First-principles data

| Crystal | Symmetry | Case | Theory | Remark | Result | measured |
|---|---|---|---|---|---|---|
| BiTeF | R-3m | - | r2SCAN meta-GGA | - | hole effective mass (harmonic mean over directions) 0.528 m_e | - |
| HFeO2 | P1 | - | r2SCAN+rVV10 | - | average volume per atom 9.1 Å^3/atom | HFeO2 (Cmc21): volume 9.32 Å³/atom (diffraction) |
| La4N2O3 | C2/m | - | r2SCAN meta-GGA | - | effective mass of electrons 1.02 m_e | - |
| In2GaTe2Se | P-3m1 | -1.5% isotropic strain within the (11-20) plane | LDA (VWN) | doubtful | density of states within about 0.2 eV of the Fermi energy 0.411 states/eV per atom | - |
| Y2PtGe | Amm2 | - | HSE06 hybrid DFT | - | calculated VBM–CBM gap 0.00 eV | - |
| Sr2NiAu3Zn4 | Amm2 | - | GGA-PBEsol | - | average volume per atom 19.9 Å^3/atom | - |
| MnCu8 | I4/mmm | - | HSE06 hybrid DFT | not the ground state | total magnetic moment per atom 0.50 μB per atom | - |
| LaSi2Al2 | I4/mmm | - | GGA-PBEsol | - | intrinsic resistivity at 300 K 22.7 μΩ cm | - |
| CdPt5P | P4/mmm | - | r2SCAN meta-GGA | - | min. optical phonon freq. at Γ (imag. as negative) 58.36 1/cm | - |
| La2NiInC | P4/mmm | - | HSE06 hybrid DFT | - | min. optical phonon freq. at Γ (imag. as negative) 47.71 1/cm | - |
| ordered InP0.5Sb0.5 | Pmn2_1 | - | GGA-PBEsol | - | E_form -0.09 eV/atom | - |
| SnPbSi4C2Ge4 | Cm | - | SevenNet-0 (machine-learned potential) | - | E_form 0.35 eV/atom | - |
| BaAl2SnO6 | P-3m1 | - | r2SCAN+D3(BJ) | - | effective mass of electrons 0.45 m_e | - |
| ScTlSnBr6 | P312 | - | GGA-PBEsol | - | average volume per atom 34.8 Å^3/atom | - |
| Ge5Si | I-4m2 | - | r2SCAN meta-GGA | - | calculated E_g (direct) 0.740 eV | - |
| CaZnSn | P63/mmc | - | GGA-PBEsol | - | ρ_0 × λ (∥ c) 42.37 10⁻¹⁶ Ω m² | - |
| Sb4S2TeSe3 | Pm | - | rVV10 | - | arithmetic mean of the Voigt and Reuss shear moduli 21.02 GPa; VRH Young's modulus 52.75 GPa; maximum zone-centre phonon frequency ω_max of the modelled cell 200.5 1/cm; ΔH_mix relative to Sb2STe2 (R-3m) and Sb2SSe2 (R-3m) 1.995 meV/atom; Poisson's ratio (Voigt–Reuss–Hill average) 0.255 | - |
| CaCd2As2 | P-3m1 | - | DFT-LDA | - | average volume per atom 22.6 Å^3/atom | volume 23.99 Å³/atom (diffraction) |
| WMo2 | P-1 | - | r2SCAN+SOC | - | average volume per atom 15.7 Å^3/atom | - |
| CsRbTlInO4 | P2/m | - | DD-RSH-CAM | - | calculated E_g (direct) 3.649 eV | - |
| ordered Sn0.6Ge0.4 | R3m | - | HISS | - | calculated VBM–CBM gap 0.00 eV | - |
| W2Ti4C5Si | P3m1 | - | AM05 | doubtful: it includes the strain energy of another functional's geometry | E_form -0.24 eV/atom | - |
| MgZr2N | R3m | - | rSCAN | - | density of states within about 0.2 eV of the Fermi energy 0.583 states/eV per atom; average v_F 3.585 10⁵ m/s | - |
| Rb2PdF5 | P4/mmm | -2.4% isotropic strain within the (100) plane | HSE06 hybrid DFT | - | density of states within about 0.2 eV of the Fermi energy 0.051 states/eV per atom; E(ε) − E(0) 6.061 meV/atom; mean in-plane stress σ_∥ (positive = tensile) -2.124 GPa | - |
| In2Mg | C2/m | - | PET-MAD-S 1.6 (machine-learned potential) | without LO-TO splitting | highest Γ-point phonon frequency 197 1/cm | - |
| Ag2In | Cmcm | +0.75% isotropic strain within the (001) plane | r2SCAN meta-GGA | - | density of states within about 0.2 eV of the Fermi energy 0.260 states/eV per atom; E(ε) − E(0) 0.776 meV/atom; mean in-plane stress σ_∥ (positive = tensile) 0.851 GPa | - |
| W3Ta8Mo | Immm | at 16 GPa | N12 | - | density of states within about 0.4 eV of the Fermi energy 0.883 states/eV per atom | - |
| FePdCu2 | P4mm | -2% uniaxial strain along [100] | MACE-MPA-0 (machine-learned potential) | without LO-TO splitting | highest Γ-point phonon frequency 230 1/cm | - |
| In2AlN3 | P3m1 | under an applied pressure of 10 GPa | B1WC | - | average volume per atom 12.8 Å^3/atom | - |
| MgSO4 | I-4 | -0.5% uniaxial strain parallel to [001] | OFR2 | - | calculated VBM–CBM gap 5.73 eV | - |
| TaNbCu3Ag3 | P4mm | - | PET-OMAD-S (machine-learned potential) | without LO-TO splitting | highest Γ-point phonon frequency 232 1/cm | - |
| Ti2Au2Cu2InAl | P-4m2 | - | GGA-PBEsol | - | average volume per atom 15.6 Å^3/atom | - |